compound  space group  case  method  remark  result  experiment
TiPtSi2  #47  -  r2SCAN  -  formation energy per atom -0.5 eV per atom  -
Sc2CrCo3  #166  -  r2SCAN  -  incompressibility 172 GPa  -
β-BeO  -  (100) biaxial strain, ε = +2%  HSE06  -  calculated E_gap 8.9 eV  unstrained BeO (P63mc): band gap = 10.4 eV
NbSnPtS6  #156  -  HSE06  doubtful: it includes the strain energy of another functional's geometry  formation energy per atom -0.6 eV per atom  -
Zr4RuAlC2  #187  -  PET-OMat-S (machine-learned potential)  -  formation energy per atom -0.6 eV per atom  -
CdSnZn2O4  #25  -  PBEsol  -  mean atomic volume 16 A^3/atom  -
HgZn6Te7  #119  -  HSE06  -  calculated E_gap 1.7 eV  -
InGaAl3Sb5  #160  (0001) biaxial strain, ε = -3%  PBEsol  -  E_strain 19.10 meV atom⁻¹; mean in-plane stress σ∥ (positive = tensile) -3.537 GPa  -
MgScCuZn  #131  -  SCAN+rVV10  -  density of states N(E) averaged over approximately EF ± 0.4 eV 0.620 states/eV per atom  -
Sc5Ag4In  #123  (001) biaxial strain, ε = +2.25%  PBEsol  -  density of states N(E) averaged over approximately EF ± 0.2 eV 0.908 states/eV per atom; E_strain 5.609 meV atom⁻¹; mean in-plane stress σ∥ (positive = tensile) 2.092 GPa  -
Pt5Li  #123  cell parameters taken from Pt5Cu  PBEsol  -  density of states N(E) averaged over approximately EF ± 0.2 eV 1.351 states/eV per atom; G_VRH 62.26 GPa; Young's modulus E in the Hill approximation 161.8 GPa; C11 332.3 GPa; C12 102.3 GPa; C13 112.1 GPa  -
InAl2GaSb3As  Pm  +1% biaxial strain in the (001) plane  PBEsol  -  mean atomic volume 29 A^3/atom  -
CsMg2Cd2As3  #47  -  r2SCAN  -  effective mass of electrons 0.13 mₑ  -
InB6N4As3  Imm2  -  r2SCAN  -  density of states N(E) averaged over approximately EF ± 0.4 eV 0.054 states/eV per atom  -
In5Ga2PSb6  #160  (0001) biaxial strain, ε = -2%  vdW-DF2  -  mean atomic volume 35 A^3/atom  -
LaCoZn3  #221  -  WC  -  calculated E_gap 0.0 eV  -
C2H6Zn  #14  P = 2 GPa  B3LYP  -  calculated E_gap 5.9 eV  -
C12H20CoN2O12  #12  P = 2 GPa  rVV10  -  lowest optical-branch frequency at the BZ center (negative for an imaginary mode) -205.6 cm^-1  -
Ag7Mg  #69  -  LDA  -  mean atomic volume 16 A^3/atom  -
Se  #166  P = 8 GPa  PET-MAD-S 1.6+D3(BJ) (machine-learned potential)  -  mean atomic volume 21 A^3/atom  Se (P21/c) at ambient pressure: volume = 29.81 Å³/atom (299 K, diffraction)
CBrN  #129  P = 0.5 GPa  HSE06+D3  -  mean atomic volume 23 A^3/atom  -
C4H11NO2Te  #31  P = 6 GPa  rVV10  -  lowest optical-branch frequency at the BZ center (negative for an imaginary mode) 60.44 cm^-1  -
CoPtPd2  #119  -  r2SCAN  -  speed of sound (longitudinal, polycrystalline) 4.612 km/s; polycrystalline transverse sound velocity 2.278 km/s; Debye temperature (elastic) 314.2 K  -
WMo2TaO8  #10  -  r2SCAN  -  density of states N(E) averaged over approximately EF ± 0.4 eV 0.424 states/eV per atom  -